* ZnHgMg2S4 [I-42m, tetragonal]: r²SCAN r2SCAN electronic dielectric constant 5.08
* Y2SrF8 [C2/m, monoclinic]: r²SCAN r2SCAN electronic dielectric constant 2.41
* inverse spinel Zn2SnO4 [Imma]: r²SCAN r2SCAN electronic dielectric constant 4.05 [measured: Zn2SnO4 (Fd-3m): electronic permittivity = 4.06 (film, optical reflectance)]
* MgGa2SiN4 [I-42m]: r²SCAN r2SCAN electronic dielectric constant 4.78
* CaSnB2O6 [R-3, rhombohedral]: r²SCAN r2SCAN electronic dielectric constant 3.09
* ScB3O6 [C2, monoclinic]: r²SCAN r2SCAN electronic dielectric constant 2.75
* Ca3Si2O7 [Ima2, orthorhombic]: r²SCAN r2SCAN electronic dielectric constant 2.81
* hemimorphite (Zn4Si2O7(OH)2·H2O): r²SCAN r2SCAN electronic dielectric constant 2.67